First-principles data

PBEsol predicts that YScAu2Si2 (P3m1) (at 4 GPa) has a density of states within about 0.2 eV of the Fermi level of 0.351 states/eV per atom.
PBEsol predicts that Sr2LaNbO6 (C2/m) has a volume of 14.9 Å³ per atom.
rev-vdW-DF2 predicts that trigonal SSe5TiV2 (P3m1) has a volume of 19.8 Å³ per atom.
BLYP gives trigonal Li2PbF6 (lithium hexafluoroplumbate) (P-31m) an elastic constant C33 of 81.57 GPa, an elastic constant C44 of 34.39 GPa, a Poisson's ratio (Hill average) of 0.262, a longitudinal speed of sound in a polycrystal of 4.149 km/s, a transverse speed of sound in a polycrystal of 2.356 km/s and an elastic Debye temperature of 335.6 K.
GLLB-SC predicts that tetragonal CdB2O4 (cadmium metaborate) (I4/m) (-2.4% uniaxial strain along [001]) has a calculated smallest direct gap of 5.730 eV.
vdW-DF3-opt1 gives tetragonal AgAl5Ti4 (P4/mmm) (+2.4% uniaxial strain along [001]) a volume of 16.1 Å³ per atom.
PBEsol gives tetragonal CuMoZn2 (I4/mmm) a formation energy of 0.28 eV per atom.
MS1 predicts that rock-salt mercuric oxide (at 12 GPa) has a volume of 13.5 Å³ per atom. As measured, HgO (Imm2) at ambient pressure has a volume of 16.13 Å³/atom (diffraction).
r2SCAN gives rhombohedral C3TiV3 (R3m) (-3% biaxial strain in the (0001) plane) a volume of 9.8 Å³ per atom.
AM05 predicts that cubic Fe15Pt (Pm-3m) has a calculated band gap of 0.00 eV.
PET-OMat-S (machine-learned potential) gives cubic GaMo4Se4Te4 (F-43m) (+0.75% biaxial strain in the (001) plane) a volume of 24.0 Å³ per atom. In the lab, unstrained GaMo4Se4Te4 (F-43m) shows a volume of 23.03 Å³/atom (diffraction).
mBEEF gives monoclinic SiBr4 (silicon tetrabromide) (C2/c) an electron effective mass of 0.85 electron masses.
HSE06 gives RuIr2Si2 (P-3m1) a bulk modulus of 264 GPa.
PBEsol gives tetragonal Ag2O4Sc (I4_1/a) (+2% biaxial strain in the (001) plane) (remark: doubtful: the average over energy may be far from the value at the Fermi level itself, and can even change the other way) a density of states within about 0.4 eV of the Fermi level of 0.507 states/eV per atom.
PBEsol gives monoclinic Al2As3In (Cm) (Cm order) an onset of strong absorption (10 per μm) of 2.218 eV, a reflectance at 589 nm of 37.74 %, a refractive index at 589 nm of 4.160, an extinction coefficient at 589 nm of 0.319, a refractive index at 193 nm of 1.026 and an extinction coefficient at 193 nm of 2.499.
MS0 gives NaScW2O8 (P-3m1) a formation energy of -2.55 eV per atom.